Computed values

* tetragonal InAu₄Pd₅ (P4/mmm): r²SCAN interband ε2 averaged over 800–2500 nm 37
* CuC12N4H8Br2 (P-1): r2SCAN+rVV10 atomic volume 11.6 Å^3/atom; vs observed: volume = 12.29 Å³/atom (298 K, diffraction)
* trigonal MgLaTlBr₆ (P-31c): r2SCAN+rVV10 calculated minimum direct band gap with spin-orbit coupling 3.54 eV
* hexagonal Al₃LaSi₂ (P6/mmm): r²SCAN electric field gradient Vzz at La 6.82 ×10²¹ V/m², η of the EFG at La 0.00, magnitude of CQ(La) 34.0 MHz, highest ν_NQR(La) 7.28 MHz, electric field gradient Vzz at Al 0.15 ×10²¹ V/m², η of the EFG at Al 0.61
* tetragonal BiMgLa₁₄ (P4/mmm): r²SCAN minimum La–Mg interatomic distance 3.65 Å, minimum La–Bi interatomic distance 3.66 Å, shortest La–La distance 3.66 Å
* Zr2NiPt (P21/m): r²SCAN E_form -0.83 eV per atom
* orthorhombic CuIr₂Ti₃ (Cmmm): r²SCAN incompressibility 211 GPa
* monoclinic SnBr₄ (P2₁/c): r2SCAN+rVV10 band gap pressure coefficient -202 meV/GPa, calculated V(dE_g/dV) 1.69 eV, calculated V(∂Eg^dir/∂V) 1.69 eV, incompressibility K 8.4 GPa
* rhombohedral USrBa₂O₆ (R-3): r2SCAN shifted to the HSE06 gap with spin–orbit coupling RI (long-wavelength limit) 1.92, ε_inf 3.69, real refractive index (589 nm) 1.96, zero-frequency electronic birefringence Δn(0) 0.024, birefringence value (Δn) at λ = 589 nm 0.026, Abbe number 37
* tetragonal Ru₂CaC₂ (I4/mmm), 99Ru Mössbauer resonance: r²SCAN chemical isomer shift of Ru relative to ruthenium metal -0.29 mm/s, ruthenium nuclear quadrupole coupling e²Qq 0.92 mm/s, electric field gradient Vzz at Ru 11.8 ×10²¹ V/m², η of the EFG at Ru 0.00
* monoclinic C₈H₁₀N₂ (P2₁/c): r2SCAN+rVV10 mean Bader basin volume V_Bader of C 8.2 Å³, mean Bader basin volume V_Bader of H 6.1 Å³, mean Bader basin volume V_Bader of N 21.8 Å³
* tetragonal Rh₂MnHf (P4/mmm): r²SCAN E_form -0.83 eV per atom